Simulation summary

[r2SCAN] orthorhombic tricobalt boride (Co3B) in Cmcm: bulk modulus = 244 GPa
[r2SCAN] hexagonal Zr2B2N in P-6m2: bulk modulus = 250 GPa
[r2SCAN] NiFe2GaTe2 in P63/mmc: bulk modulus = 36 GPa
[r2SCAN] TiTaNiAl5 in Pmm2: bulk modulus = 140 GPa
[r2SCAN] cubic copper vanadium selenide (Cu3VSe4) in P-43m: bulk modulus = 40 GPa
[r2SCAN+rVV10] orthorhombic Cd17Ge2Te17 in Pmm2: bulk modulus = 43 GPa
[r2SCAN+U] hexagonal LaTiAsO6 in P6322: bulk modulus = 157 GPa
[r2SCAN] rhombohedral PdAuH in R3m: bulk modulus = 153 GPa
[PBEsol] TiCoRuAl in F-43m: bulk modulus = 218 GPa
[r2SCAN] trigonal Y3Te2Se in P-3m1: bulk modulus = 70 GPa
[r2SCAN] LiLa2SbS5 in Pnma: bulk modulus = 56 GPa
[r2SCAN] orthorhombic Bi8Ni8O23 in Pmn21: bulk modulus = 121 GPa
[r2SCAN+rVV10] NaSnBi3 in R3m: bulk modulus = 28 GPa
[r2SCAN] rhombohedral BaMgSnWO6 in R3m: bulk modulus = 97 GPa
[r2SCAN] rhombohedral Mo3Te3I in R-3: bulk modulus = 37 GPa
[r2SCAN] tetragonal beryllium telluride (BeTe) in P42/mnm: bulk modulus = 54 GPa; vs measured: BeTe (zinc blende (B3), F-43m): bulk modulus = 66.8 GPa (powder, 300 K)
[r2SCAN+U] rhombohedral Ni2PtGeO6 in R3: bulk modulus = 225 GPa
[r2SCAN+rVV10] trigonal NaSbTeO6 in P321: bulk modulus = 121 GPa
[r2SCAN] orthorhombic YAlB4 in Cmmm: bulk modulus = 181 GPa
[r2SCAN+rVV10] Zr3OS5 in Cm: bulk modulus = 37 GPa
[r2SCAN+U] orthorhombic Tl2NiMnO6 in Ibca: bulk modulus = 155 GPa
[r2SCAN] orthorhombic Cs2YAuBi2 in Ibam: bulk modulus = 15 GPa
[r2SCAN] monoclinic Mg2GaSbN4 in Pc: bulk modulus = 142 GPa
[r2SCAN+rVV10] rhombohedral SrSn2Bi2 in R-3m: bulk modulus = 38 GPa
[r2SCAN] rhombohedral KBa2SrTi2Ta2O12 in R-3m: bulk modulus = 179 GPa
[r2SCAN+rVV10] monoclinic Mg4Sn3GeN8 in Pm: bulk modulus = 143 GPa
[r2SCAN] TaW in P4/nmm: bulk modulus = 254 GPa
[r2SCAN+rVV10] tetragonal In3As2P in I-4m2: bulk modulus = 64 GPa
[r2SCAN] trigonal AlGeAs in P3m1: bulk modulus = 73 GPa
[r2SCAN] rhombohedral CaBiF6 in R-3: bulk modulus = 7 GPa
[r2SCAN] trigonal LiMgAlF6 in P321: bulk modulus = 86 GPa
[r2SCAN] NaCuSi in Pnma: bulk modulus = 68 GPa